- Hf2TaSi2 in P4/mbm, (100) surface, 13.6 Å film: r2SCAN+rVV10 surface energy 3.07 J/m2
- Pd2ZrO6 in P-31m: PBEsol+DMFT largest lasting moment of a d shell in the paramagnet 0.000 μB, largest instantaneous moment of a d shell 1.100 μB
- NiIn2Te4 in I-4: optPBE-vdW density of states within about 0.4 eV of the Fermi level 0.741 states/eV per atom
- CdZn4Se4Te in Imm2, (010) surface, 6.2 Å film: r2SCAN ionization potential 5.18 eV
- Au3CuNi5 in Imm2: PBEsol formation energy 0.08 eV/atom
- RuRbCl6 in R-3m, F_Cl, substituted fraction x = 1/24: r2SCAN+D3(BJ)-ATM substitution energy -1.50 eV
- Pd5Cu2 in C2/m: r2SCAN volume 14.1 Å³/atom
- BaClBr in Pnma, Cl_Br^{0}, 24-atom cell, μi = μi(pure element): PBEsol formation energy -0.39 eV
- InGeS3, Cd substituting for In in a sheet, 1 in 8: PET-OMat-S (machine-learned potential) substitution energy 0.47 eV
- Pb4CdS5 in Immm, (001) surface, 10.3 Å film: HSE12s ionization potential 4.57 eV
- Mn2LaSiN in Cmcm: PBEsol (remark: not the ground state; without LO-TO splitting) highest zone-center phonon 610 cm-1
- zircon dysprosium vanadate: r2SCAN volume 13.3 Å³/atom [lab value: volume 13.34 Å³/atom (diffraction)]
- Hf5YN6(010) surface in C2/m, 4.8 Å thick layer: HSEsol density of states within about 0.2 eV of the Fermi level 0.497 states/eV per atom
- AlAu3Pd4(100) surface in I4/mmm, 10.2 Å thick layer: r2SCAN work function 5.05 eV
- MnBaS2O8 in R-3, V_O^{0} (3-fold site), 36-atom cell, μi = μi(pure element): HSE06 (remark: doubtful: it includes the strain energy of another functional's geometry) formation energy 2.95 eV
- Ga2La3Ge4(001) surface in C2/m, 8.5 Å thick layer: HSE06 work function 3.94 eV